First-principles data

At the DFT-r2SCAN level, the (10-2) surface plane of phase Egg (AlSiO<sub>3</sub>(OH)) (O termination above O and SiH, from the bulk band edges) shows an electron affinity χ of 1.6 eV. According to r2SCAN+U, CaNi<sub>4</sub>O<sub>8</sub> (01-12) [R-3m] (O termination above O and 2 Ni, from the bulk band edges) has an electron affinity χ of 6.0 eV. At the DFT-HSE06 level, the (100) surface plane of vysotskite (PdS) (2 S termination above 3 Pd, from the bulk band edges) shows an electron affinity χ of 4.8 eV. At the DFT-r2SCAN level, AgNb<sub>3</sub>O<sub>8</sub> (011) [Ibam] (O termination above O, from the bulk band edges) shows an electron affinity χ of 5.6 eV. At the r2SCAN+rVV10 level, P<sub>2</sub>S<sub>7</sub> (100) [P2<sub>1</sub>/c] (S termination above S, P, S, S and S, from the bulk band edges) shows an electron affinity χ of 4.3 eV. At the DFT-HSE06 level, K<sub>2</sub>NaMoF<sub>6</sub> (110) [Fm-3m] (2 F termination above K<sub>2</sub>NaMoF<sub>2</sub>, from the bulk band edges) shows an electron affinity χ of 1.2 eV. At the DFT-r2SCAN level, Ca<sub>3</sub>SeS<sub>2</sub> (10-11) [P-3m1] (a half layer of Se termination above Ca, from the bulk band edges) shows an electron affinity χ of 2.8 eV. According to r2SCAN+U, Sr<sub>3</sub>Cr<sub>2</sub>MoO<sub>9</sub> (10-11) [P-3m1] (SrO termination above CrO<sub>2</sub>, SrO and MoO<sub>2</sub>, from the bulk band edges) has an electron affinity χ of 2.9 eV. According to DFT-HSE06, B-type AlP<sub>3</sub>O<sub>9</sub> (010) (O termination above PO<sub>3</sub>, from the bulk band edges) has an electron affinity χ of 2.7 eV. According to DFT-HSE06, SrIn<sub>2</sub>Se<sub>4</sub> (001) [Fddd] (a half layer of Se termination above 2 Sr, 2 Se, In, In, 4 Se, In, In, 2 Se, 2 Sr, 2 Se and In, from the bulk band edges) has an electron affinity χ of 3.1 eV. At the DFT-HSE06 level, Ga<sub>7</sub>BN<sub>8</sub> (001) [Cm] (N termination above Ga<sub>2</sub>N, from the bulk band edges) shows an electron affinity χ of 2.8 eV. At the r2SCAN+rVV10 level, the (011) surface of monoclinic CsSnCl3 [P21/c] (ending in Cl over Cl and 2 Cs, from the bulk band edges) shows an electron affinity χ of 2.7 eV. Experiment gives CsSnCl3 (Pm-3m) an electron affinity of 3.47 eV (film, IPES aligned with DFT DOS).